DFT results

crystal, symmetry, case, theory, remark, result, experiment
zinc blende BiGa, #216, "(110) surface plane, 4.6 Å thick film", PET-MAD-S 1.6 (machine-learned potential), -, surface energy 0.34 J/m2, -
Ag₂Li, #164, "(0001) surface plane, 13.7 Å thick film", rSCAN, -, WF 4.04 eV, -
rock salt ErAs, -, -, PBEsol, not the ground state, cell volume per atom 23.4 Å³ per atom, volume = 23.54 Å³/atom (diffraction)
SnSi2O6, C2, -, PBE, -, static relative permittivity 5.7, -
4H-Ag, -, "(10-10) surface plane, 9.9 Å thick film", PBE, -, DOS within ~0.2 eV of EF 0.285 states/eV per atom, -
HgRu₃B, #221, -, AM05, -, net magnetization 0.11 μ_B/atom, -
ordered Cd₀.₆Hg₀.₂Zn₀.₂Te, #8, -, PET-OMat-S (machine-learned potential), -, cell volume per atom 35.0 Å³ per atom, -
IrSbS, #31, "(100) surface plane, 3.8 Å thick film", PBE0@PBE, -, EA 4.22 eV, -
ordered W₀.₇₅Mo₀.₂₅Se₂, #187, "Vac_Se (q = 0) defect (site 1 of 4), supercell size: 36 atoms, reference: pure elements", PBE+D3(BJ), -, formation energy 3.18 eV, -
Cs4Li2InGaCl12, I4/mmm, -, PBEsol, -, calculated band gap Eg 0.91 eV, -
ordered Sr₀.₂₅Ca₀.₇₅Si₂, #21, -, PBE, doubtful, DOS within ~0.4 eV of EF 0.276 states/eV per atom, -
YAlO3, Imma, -, PBEsol, -, cell volume per atom 10.1 Å³ per atom, YAlO3 (P63/mmc): volume = 12.34 Å³/atom (diffraction)
CuO, P42/mmc, "(101) surface, 7.6 Å film", PBE, -, DOS within ~0.2 eV of EF 0.698 states/eV per atom, -
KCu4S3, P4/mmm, "neutral K vacancy, 32-atom cell", LAK, -, DOS within ~0.4 eV of EF 0.564 states/eV per atom, -
Sb2Te3, -, "neutral Te-on-Sb antisite in a sheet, 35-atom cell", LAK, -, calculated widest DOS gap near the Fermi level EF 0.689 eV; calculated occupied-unoccupied gap 0.000 eV, -
Mg₃F₂Br₄, #139, "(100) surface plane, 3.9 Å thick film", PBE, -, surface energy 0.26 J/m2, -